r2SCAN run on PrCo9Si2 (space group I4_1/amd) (remark: 4f moments left out) finished: maximum local magnetic moment = 1.61 Bohr magnetons, saturation magnetization = 0.99 T, absolute DOS spin polarization at E_F = 27 %, magnetic energy difference ΔE = E_other − E_FM (lowest-energy other order) = 38 meV per magnetic atom
r2SCAN+rVV10 run on EuICl (space group Pnma) finished: maximum local magnetic moment = 6.89 Bohr magnetons, saturation magnetization = 0.92 T, magnetic energy difference ΔE = E_other − E_FM (lowest-energy other order) = 2 meV per magnetic atom
PBE run on L12 Fe3Al (space group Pm-3m) finished: maximum local magnetic moment = 2.36 Bohr magnetons, saturation magnetization = 1.65 T, absolute DOS spin polarization at E_F = 39 %, magnetic energy difference ΔE = E_other − E_FM (lowest-energy other order) = 120 meV per magnetic atom [expt.: Fe3Al (ordered bcc, Fm-3m): ordered moment 2.14 μB (for Fe, Fe site with eight Fe neighbours); Fe3Al (phase not stated): saturation magnetisation 1.4 T (13 wt% Al)]
r2SCAN run on SrMnCuAs2 (space group I-4m2) finished: maximum local magnetic moment = 3.80 Bohr magnetons, saturation magnetization = 0.45 T, absolute DOS spin polarization at E_F = 100 %, magnetic energy difference ΔE = E_other − E_FM (lowest-energy other order) = 81 meV per magnetic atom
r2SCAN+U run on Fe4NbO8 (space group Cc) (remark: the magnetic order is undecided) finished: maximum local magnetic moment = 3.93 Bohr magnetons, saturation magnetization = 0.08 T, magnetic energy difference ΔE = E_other − E_FM (lowest-energy other order) = -56 meV per magnetic atom
r2SCAN run on Mn2Cu4GaAl (space group P4/mmm) finished: maximum local magnetic moment = 3.78 Bohr magnetons, saturation magnetization = 0.87 T, absolute DOS spin polarization at E_F = 6 %, magnetic energy difference ΔE = E_other − E_FM (lowest-energy other order) = 47 meV per magnetic atom
r2SCAN+rVV10 run on OsTcCl6 (space group P-31m) finished: maximum local magnetic moment = 1.65 Bohr magnetons, saturation magnetization = 0.00 T, magnetic energy difference ΔE = E_other − E_FM (lowest-energy other order) = -60 meV per magnetic atom
PBE run on RbCr4O8 (space group I4/m) finished: maximum local magnetic moment = 1.89 Bohr magnetons, saturation magnetization = 0.72 T, absolute DOS spin polarization at E_F = 100 %, magnetic energy difference ΔE = E_other − E_FM (lowest-energy other order) = 22 meV per magnetic atom
r2SCAN+U run on Ca2Ni3Mn2O12 (space group P-1) finished: maximum local magnetic moment = 2.51 Bohr magnetons, saturation magnetization = 0.00 T, magnetic energy difference ΔE = E_other − E_FM (lowest-energy other order) = -4 meV per magnetic atom
r2SCAN+U+rVV10 run on Fe(OH)Cl (space group Cmc2_1) finished: maximum local magnetic moment = 3.46 Bohr magnetons, saturation magnetization = 0.00 T, magnetic energy difference ΔE = E_other − E_FM (lowest-energy other order) = -1 meV per magnetic atom
PBE run on Pa2UMo (space group Fm-3m) finished: maximum local magnetic moment = 1.31 Bohr magnetons, saturation magnetization = 0.39 T, absolute DOS spin polarization at E_F = 30 %, magnetic energy difference ΔE = E_other − E_FM (lowest-energy other order) = 65 meV per magnetic atom
r2SCAN+U run on Ba11VO13 (space group P4/mmm) finished: maximum local magnetic moment = 0.78 Bohr magnetons, saturation magnetization = 0.00 T, magnetic energy difference ΔE = E_other − E_FM (lowest-energy other order) = -61 meV per magnetic atom
r2SCAN run on Ti7W (space group Im-3m) finished: maximum local magnetic moment = 0.88 Bohr magnetons, saturation magnetization = 0.00 T, absolute DOS spin polarization at E_F = 0.0 %, magnetic energy difference ΔE = E_other − E_FM (lowest-energy other order) = -11 meV per magnetic atom
r2SCAN run on ScHfTi (space group Pmmn) finished: maximum local magnetic moment = 0.77 Bohr magnetons, saturation magnetization = 0.00 T, absolute DOS spin polarization at E_F = 0.0 %, magnetic energy difference ΔE = E_other − E_FM (lowest-energy other order) = -3 meV per magnetic atom
r2SCAN run on LiV2S4 (space group C2/m) (remark: the magnetic order is undecided) finished: maximum local magnetic moment = 1.39 Bohr magnetons, saturation magnetization = 0.29 T, absolute DOS spin polarization at E_F = 100 %, magnetic energy difference ΔE = E_other − E_FM (lowest-energy other order) = 3 meV per magnetic atom
HSE06 run on CaFe2PtO6 (space group C2/c) finished: maximum local magnetic moment = 3.68 Bohr magnetons, saturation magnetization = 0.00 T, magnetic energy difference ΔE = E_other − E_FM (lowest-energy other order) = -212 meV per magnetic atom
HSE06 run on epsilon-Fe2O3 finished: maximum local magnetic moment = 3.94 Bohr magnetons, saturation magnetization = 0.00 T, magnetic energy difference ΔE = E_other − E_FM (lowest-energy other order) = -223 meV per magnetic atom [expt.: Fe2O3 (Pna21): ordered moment 3.7 μB (nanostructure, for Fe, neutron powder diffraction at 200 K), saturation moment per atom 0.09378 μB (nanostructure, 5 K, SQUID magnetometry)]
r2SCAN run on Rb2MoF5 (space group P4/mmm) finished: maximum local magnetic moment = 1.65 Bohr magnetons, saturation magnetization = 0.00 T, magnetic energy difference ΔE = E_other − E_FM (lowest-energy other order) = -51 meV per magnetic atom
r2SCAN+U+rVV10 run on TiCl3 (space group Cc) finished: maximum local magnetic moment = 0.81 Bohr magnetons, saturation magnetization = 0.00 T, magnetic energy difference ΔE = E_other − E_FM (lowest-energy other order) = -8 meV per magnetic atom
r2SCAN+U run on AgVF4 (space group P2_1/c) finished: maximum local magnetic moment = 1.52 Bohr magnetons, saturation magnetization = 0.29 T, magnetic energy difference ΔE = E_other − E_FM (lowest-energy other order) = 0.0 meV per magnetic atom
r2SCAN+U run on Bi3Mn2Sb3O14 (space group R-3m) finished: maximum local magnetic moment = 4.24 Bohr magnetons, saturation magnetization = 0.00 T, magnetic energy difference ΔE = E_other − E_FM (lowest-energy other order) = -4 meV per magnetic atom
r2SCAN run on SrEuPI (space group C2/m) finished: maximum local magnetic moment = 6.84 Bohr magnetons, saturation magnetization = 0.61 T, absolute DOS spin polarization at E_F = 100 %, magnetic energy difference ΔE = E_other − E_FM (lowest-energy other order) = 2 meV per magnetic atom
r2SCAN run on LaCo4 (space group I4/mmm) finished: maximum local magnetic moment = 1.96 Bohr magnetons, saturation magnetization = 0.97 T, absolute DOS spin polarization at E_F = 50 %, magnetic energy difference ΔE = E_other − E_FM (lowest-energy other order) = 45.8 meV per magnetic atom
r2SCAN+rVV10 run on Y2C electride finished: maximum local magnetic moment = 0.02 Bohr magnetons, saturation magnetization = 0.05 T, absolute DOS spin polarization at E_F = 6 %, magnetic energy difference ΔE = E_other − E_FM (lowest-energy other order) = 16 meV per magnetic atom